Calculated properties

crystal  space group  system  method  average volume per atom [Å^3/atom]  experiment
C2H6Cd  P2_1/c  at 2 GPa  r2SCAN+D3(BJ)-ATM  8.8  C2H6Cd (P21/c) at ambient pressure: volume = 11.16 Å³/atom (150 K, diffraction)